Crystal & Space group & Case & Method & Remark & Result & measured \\
\hline
PbFBr & P4/nmm & - & LDA+SOC & doubtful: it includes the strain energy of another functional's geometry & ΔH_f -1.85 eV atom⁻¹ & - \\
Fr2BaSrF6 & Fm-3m, #225 & -2% biaxial strain in the (111) plane & r2SCAN meta-GGA & doubtful: the cell may not be fully relaxed; without LO-TO splitting & ω_max(Γ) 439 1/cm & - \\
Heusler TiCo2Al & - & +1.2% biaxial strain in the (001) plane & SevenNet-0 (machine-learned potential) & - & V/N 12.5 A^3/atom & - \\
Ag2Al2TeS3 & C2, #5 & - & MACE-MPA-0 (machine-learned potential) & without LO-TO splitting & ω_max(Γ) 391 1/cm & - \\
YScIn2N4 & R3m, #160 & -3% uniaxial strain along [0001] & HSE06 hybrid DFT & - & computed bandgap energy 2.32 eV & - \\
Au2Al2Se3S & Pm, #6 & - & r2SCAN+rVV10+SOC & - & hole effective mass (harmonic mean over directions) 0.314 m_e; mixing energy relative to AuAlS2 and AuAlSe2 in the Pccm structure 1.136 meV per atom & - \\
B2 NiAl & Pm-3m & -1% uniaxial strain along [110] & HSE06 hybrid DFT & - & computed bandgap energy 0.00 eV & unstrained NiAl (CsCl structure, Pm-3m): band gap = 0 eV (metallic, no gap) \\
NbTiAl10 & P312, #149 & - & HSE06 hybrid DFT & - & N(E) within ~0.4 eV of E_F 0.476 states/eV per atom & - \\
rhombohedral KNbO3 & R3m & +2% biaxial strain in the (11-20) plane, other dimensions held & MGGAC & - & computed bandgap energy 3.09 eV & - \\
Mg3ZnO4 & P-6m2 & +1.5% biaxial strain in the (0001) plane, other dimensions held & rigid-ion Morse (force field) & - & E_strained − E_unstrained 4.812 meV per atom; ⟨σ_∥⟩ (tension positive) 4.391 GPa & - \\
Nb2BP & P6_3/mmc, #194 & - & DFT (PBEsol) & - & lowest q = 0 optical phonon frequency ν_opt (minus sign if imaginary) 136.5 1/cm; phonon-induced electrical resistivity parallel to the basal plane at 300 K 31.27 μΩ·cm; e-ph resistivity at 300 K (I ∥ c) 12.74 μΩ·cm; e-ph coupling constant 0.287; electronic mean free path at T = 300 K 10.26 nm & - \\
BaY3Pd & Pm-3m, #221 & - & HSE06 hybrid DFT & doubtful & N(E) within ~0.2 eV of E_F 0.990 states/eV per atom & - \\
TiPdGe & P-62m, #189 & - & PBEsol+DMFT & - & largest long-lived d-shell local moment in the paramagnetic state 0.151 Bohr magnetons; maximum equal-time d-shell moment 1.642 Bohr magnetons; quasiparticle mass enhancement 1/Z 1.193 & - \\
In5Al2As5P2 & R3m & - & HSE06 hybrid DFT & - & computed minimum vertical band gap 1.054 eV & - \\
spinel magnesium orthogermanate & - & -2% biaxial strain in the (001) plane & DFT (PBEsol) & - & lowest q = 0 optical phonon frequency ν_opt (minus sign if imaginary) 198.5 1/cm; relative permittivity ε_r (electronic contribution, averaged over directions) 3.418; zero-frequency electronic refractive index (directional average) 1.849; birefringence (n_e − n_o) 0.021 & unstrained Mg2GeO4 (Fd-3m): refractive index = 1.769 (powder, at 589 nm, grain immersion in white light) \\
Ti3Mg2 & R-3m, #166 & - & PBEsol+DMFT & - & largest long-lived d-shell local moment in the paramagnetic state 0.684 Bohr magnetons; maximum equal-time d-shell moment 1.852 Bohr magnetons; quasiparticle mass enhancement 1/Z 1.508 & - \\
BaLaZn3In & P3m1, #156 & - & HSE06 hybrid DFT & - & N(E) within ~0.4 eV of E_F 0.582 states/eV per atom; max. Γ phonon freq. (computed cell) 163.9 1/cm & - \\
CeSnO4 & P4/mmm, #123 & 1 + 1 superlattice & DFT-LDA & - & computed bandgap energy 0.63 eV & - \\
Au5Ni & P4/mmm & - & HSE06 hybrid DFT & - & N(E) within ~0.2 eV of E_F 0.277 states/eV per atom; modulus of rigidity (Hill average) 33.27 GPa; Hill-averaged Young's modulus 93.07 GPa; single-crystal elastic constant C11 194.3 GPa; single-crystal elastic constant C12 119.3 GPa; single-crystal elastic constant C13 144.7 GPa & - \\
NaGaSe2 & I-42d, #122 & - & r2SCAN+D3(BJ)-ATM & - & static k value 8.5 & - \\
N & P63/mmc & +4.5% uniaxial strain along [11-20], other dimensions held & HSE06+BSE & - & binding energy E_b of the lowest-energy direct exciton 6.348 eV; lowest bright exciton energy 7.469 eV; n at 589 nm including e–h interaction 1.380 & unstrained N2 (solid): refractive index = 1.22 (at 488 nm, 60 K) \\
BaAg2SnS2Te2 & C2, #5 & - & DFT (PBEsol) & - & m_e* 0.80 m_e & - \\
AgAlSiSe4 & I-4, #82 & -1% uniaxial strain along [001] & DFT (PBEsol) & - & E_strained − E_unstrained 0.215 meV per atom; axial stress under uniaxial loading (tensile positive) -0.285 GPa & - \\
Cu2Au2Ag & C2/c, #15 & - & PET-OMat-S (machine-learned potential) & - & S-wave velocity of the polycrystalline material 1.051 km/s; Debye characteristic temperature from elastic data 142.7 K & - \\
ScPd2In2 & P-3m1, #164 & - & revTPSS & - & N(E) within ~0.2 eV of E_F 0.363 states/eV per atom & - \\
KLi2AsS4 & I-42m, #121 & - & r2SCAN meta-GGA & - & max. Γ phonon freq. (computed cell) 412.1 1/cm & - \\
IrNi2MgB & P4/mmm, #123 & - & PET-OMat-S (machine-learned potential) & - & V/N 12.3 A^3/atom & - \\
Rb2HfCl4Br2 & I4/mmm & - & GAM & - & V/N 32.4 A^3/atom & - \\
Sr2AlO3H & I4mm, #107 & at 3 GPa & DFT (PBEsol) & - & computed minimum vertical band gap 4.454 eV & - \\
Sn2ZrS3Se3 & P3m1, #156 & at 1 GPa & DFT-LDA & - & V/N 22.4 A^3/atom & - \\
AlNbO4 (aluminum niobate) & Cmmm, #65 & -1.5% uniaxial strain along [100] & DFT-LDA & - & V/N 10.0 A^3/atom & - \\
magnesium aluminate spinel & Fd-3m, #227 & +1% uniaxial strain along [110] & DFT (PBEsol) & - & V/N 9.6 A^3/atom & unstrained MgAl2O4 (Fd-3m): volume = 9.42 Å³/atom (diffraction) \\